First-principles data

crystal; space group; case; functional; remark; result; experimental value
monoclinic Ba₂ZnSi₂O₇; C2/c; -; r²SCAN+D4; -; static εr 8.8; static permittivity 7.5 (ceramic, at microwave frequency)
δ-tungsten carbide; -; -; MS2; -; "elastic stiffness constant C33 1003 GPa; elastic stiffness constant C44 326 GPa; elastic stiffness constant C66 246 GPa"; C33 972 GPa (single crystal), C44 328 GPa (single crystal)
ferroelectric lithium tantalate; -; -; r²SCANh; -; Debye temperature TD 537 K; Debye temperature 452 K (single crystal, diffraction)
γ′-trinickel aluminide; Pm-3m; -; HSE06; -; Debye temperature TD 508 K; Debye temperature 462 K (from elastic constants, from measured elastic moduli)
monoclinic Ba(IO₃)₂·H₂O; C2/c; -; revPBE; from a calculation that gave no moduli; "elastic stiffness constant C11 8.8 GPa; elastic stiffness constant C12 5.3 GPa; elastic stiffness constant C13 9.9 GPa; elastic stiffness constant C33 56.5 GPa; elastic stiffness constant C44 14.9 GPa; elastic stiffness constant C66 -6.5 GPa"; -
monoclinic Bi₃O₄Cl; C2/c; -; GGA-PBEsol; -; heat of formation -1.27 eV per atom; -
zinc-blende ZnSe; F-43m; -; vdW-DF3-opt2; without LO-TO splitting; highest Γ-point phonon frequency 202 1/cm; highest zone-centre phonon 207 cm⁻¹ (zincblende, Raman scattering)
perovskite samarium scandate; -; -; GGA-PBE; -; heat of formation -3.48 eV per atom; -
cubic pyrochlore Cd₂Re₂O₇; -; -; r²SCANh; -; a-axis lattice constant 10.196 Å; a = 10.226 Å (Ca2Nb2O7 type, 298 K)
hexagonal AlTi₄N₃; P6₃/mmc; -; vdW-DF-cx; -; "elastic stiffness constant C33 382 GPa; elastic stiffness constant C44 168 GPa; elastic stiffness constant C66 160 GPa"; -
cubic Li₂Pd₃B; P4₃32; -; optB88-vdW; -; average volume per atom 13.2 Å³/atom; volume 12.83 Å³/atom (diffraction)
tetragonal ScCu₂; I4/mmm; -; GGA-PBE; -; average volume per atom 15.3 Å³/atom; -
orthorhombic potassium titanyl arsenate; Pna2₁; -; PBE+D3; -; computed Eg (direct) 3.16 eV; optical gap 3.22 eV (along b, polarized transmission)
wurtzite BeO; P63mc; on the r2SCAN structure; PBEsol-1/2; -; computed band gap 10.29 eV; band gap 10.6 eV (wurtzite)
alpha-manganese(II) sulfate; -; -; r²SCANh; -; computed band gap 5.37 eV; -
alpha-BiBO; -; -; HSE06; -; average volume per atom 11.8 Å³/atom; volume 11.13 Å³/atom (diffraction)
B1 holmium mononitride; -; -; B3LYP; -; average volume per atom 14.7 Å³/atom; volume 14.47 Å³/atom (diffraction)
hcp osmium; -; -; r²SCAN+rVV10; -; binding energy per atom relative to free atoms 8.60 eV per atom; cohesive energy 189 kcal/mol
rock-salt CoO; Fm-3m; -; r²SCAN0; -; a-axis lattice constant 4.235 Å; a = 4.26 Å (rock-salt, high and intermediate temperatures, above 284 K)
orthorhombic dicalcium germanide; Pnma; -; SCAN; -; average volume per atom 27.5 Å³/atom; Ca2Ge (P63mc): volume 31.39 Å³/atom (diffraction)
Co2TiGa; Fm-3m; -; r²SCAN+rVV10; -; heat of formation -0.52 eV per atom; formation enthalpy -216.8 kJ/mol (powder, 298 K, high-temperature direct synthesis calorimetry)
calcite-type nickel(II) carbonate; -; -; r²SCAN+D4; in its own antiferromagnetic order; magnetic moment per atom 0.00 Bohr magnetons per atom; -
orthorhombic cobalt(II) orthosilicate; Pnma; -; revPBE; -; Co spin moment 2.48 μB; ordered moment 3.37 μB (olivine, single crystal, for Co, 2.5 K, Co2 site (x,1/4,z), total moment, single-crystal neutron diffraction)
hexagonal LuCo₃B₂; P6/mmm; -; r²SCAN0; -; Co spin moment 1.66 μB; -
cubic magnesia; Fm-3m; -; GGA-PBE; -; average volume per atom 9.6 Å³/atom; volume 9.35 Å³/atom (300 K, diffraction)
BaV2O5(SeO3); Pnma; on the r2SCAN structure; CAM-B3LYP; -; computed Eg (direct) 6.42 eV; band gap 2.13 eV (powder, UV-vis diffuse reflectance)
orthorhombic Ba₂BiInSe₅; Cmc2₁; -; optB88-vdW; -; "a-axis lattice constant 4.358 Å; b-axis lattice constant 19.251 Å; lattice parameter c 13.265 Å"; a = 4.328, b = 19.117, c = 13.181 Å (293 K, diffraction, on the paper's own axes)
tetragonal NaYTe₄O₁₀; P4₂/nbc; -; MS2; -; computed band gap 3.44 eV; -
rutile-type manganese difluoride; -; structure relaxed with r2SCAN+D3; HSE06; on the structure from r²SCAN+D3, of the electrons alone, at long wavelengths; "real part of the refractive index 1.52; birefringence 0.0256"; refractive index 1.4 (single crystal, at 6000 nm), size of the birefringence 0.029 (at 632 nm)
tetragonal uranium diarsenide; P4/nmm; -; RPBE; in its own antiferromagnetic order; magnetic moment per atom 0.00 Bohr magnetons per atom; -
tetragonal Heusler Rh₂FeSn; -; -; r²SCAN+rVV10; -; average volume per atom 14.8 Å³/atom; -
Nb2C; Pnma; -; r²SCAN-L; -; heat of formation -0.55 eV per atom; Nb2C (phase not stated): formation enthalpy -194.97 kJ/mol (298 K)